First-principles data

Q: What does PBEsol give for Zn5S3Se2 (Cm, #8)?
A: The formation energy is -0.74 eV/atom.

Q: What does PET-OMat-S (machine-learned potential) give for MnGaSe2I (P2/m)?
A: The formation energy is -0.26 eV/atom.

Q: What does PET-OMat-S (machine-learned potential) give for Hg5STe4 (I4/mmm, #139)?
A: The formation energy is 0.02 eV/atom.

Q: What does vdW-DF give for HfSnSiGeO8 (Cm, #8) (remark: doubtful: it includes the strain energy of another functional's geometry)?
A: The formation energy is -2.31 eV/atom.

Q: What does r²SCAN give for Bi3Fe2AlO9 (Cmmm) (remark: doubtful: it includes the strain energy of another functional's geometry)?
A: The formation energy is -1.57 eV/atom.

Q: What does PBEsol give for HgGaSe2Br (P2/m, #10)?
A: The formation energy is -0.26 eV/atom.

Q: What does r²SCAN give for SiTeBr2 (C2/m) (remark: doubtful: it includes the strain energy of another functional's geometry)?
A: The formation energy is -0.12 eV/atom.

Q: What does SevenNet-0 (machine-learned potential) give for TiZrTe4 (P2/m, #10) (remark: doubtful: it includes the strain energy of another functional's geometry)?
A: The formation energy is -0.81 eV/atom.

Q: What does PBE give for Y3Co3As4 (I-43d)?
A: The formation energy is -0.75 eV/atom.

Q: What does PBEsol give for Mo2AgTe4 (Fd-3m, #227)?
A: The formation energy is 0.14 eV/atom.

Q: What does PBE give for SnGe8Si (Cm)?
A: The formation energy is 0.03 eV/atom.

Task: estimate the RPBE result for SnPb2Se2Te (P-3m1, #164) (remark: doubtful: it includes the strain energy of another functional's geometry).
Answer: formation energy -0.39 eV/atom

Q: What does r²SCAN give for Zr2N2O (C2/m, #12)?
A: The formation energy is -2.35 eV/atom.

Task: estimate the PBEsol result for corundum V2O3 (R-3c).
Answer: formation energy -2.40 eV/atom
Experiment gives it a formation enthalpy of -1219 kJ/mol, or -2.527 eV/atom (298 K).

Q: What does PBEsol give for copper monoselenide (CuSe) (Fm-3m, #225) (remark: doubtful: it includes the strain energy of another functional's geometry)?
A: The formation energy is -0.08 eV/atom.
Measurements on CuSe (P63/mmc) find a formation enthalpy of -39.6 kJ/mol (at 298 K, by calorimetry).

Task: estimate the PBE result for Si7Ge3Sn4 (R3m) (remark: doubtful: it includes the strain energy of another functional's geometry).
Answer: formation energy 0.16 eV/atom

Q: What does rev-vdW-DF2 give for YCu4Al8 (I4/mmm)?
A: The formation energy is -0.31 eV/atom.

Q: What does optB86b-vdW give for Sr2SnGeF8 (P4mm) (remark: doubtful: it includes the strain energy of another functional's geometry)?
A: The formation energy is -3.19 eV/atom.

Q: What does SevenNet-0 (machine-learned potential) give for WSiC2 (P3m1, #156)?
A: The formation energy is 0.09 eV/atom.

Task: estimate the PBE result for TaSiC2 (P3m1).
Answer: formation energy -0.04 eV/atom

Task: estimate the r²SCAN result for MgCd2NiO4 (P3m1).
Answer: formation energy -1.45 eV/atom

Task: estimate the r²SCAN result for TiInN2 (P4/mmm, #123).
Answer: formation energy -0.62 eV/atom

Task: estimate the PBEsol result for WHfO4 (Cmmm, #65) (remark: doubtful: it includes the strain energy of another functional's geometry).
Answer: formation energy -2.52 eV/atom

Q: What does PBE+D3(BJ) give for LiAuS (P6_3/mmc, #194) (remark: doubtful: it relaxed to a cell whose proportions differ from the given one's by over 8%)?
A: The formation energy is -0.54 eV/atom.

Q: What does SCAN give for C14 ScRu2?
A: The formation energy is -0.48 eV/atom.

Q: What does PBEsol give for K6Cl5Br (Cmmm, #65)?
A: The formation energy is -1.92 eV/atom.

Q: What does MACE-MPA-0 (machine-learned potential) give for CsCrP2Se7 (C2, #5)?
A: The formation energy is -0.42 eV/atom.

Task: estimate the PBE result for Mo4BCP2 (P-3m1).
Answer: formation energy -0.31 eV/atom

Q: What does PBEsol give for GeSi5C6 (P3m1, #156)?
A: The formation energy is -0.16 eV/atom.

Q: What does PBE give for GaAlN2 (P3m1, #156)?
A: The formation energy is -0.96 eV/atom.

Task: estimate the PBEsol result for NaVO2 (C2/m, #12).
Answer: formation energy -2.15 eV/atom

Q: What does PBEsol give for HfTiSi2 (P2_1/m, #11)?
A: The formation energy is -0.86 eV/atom.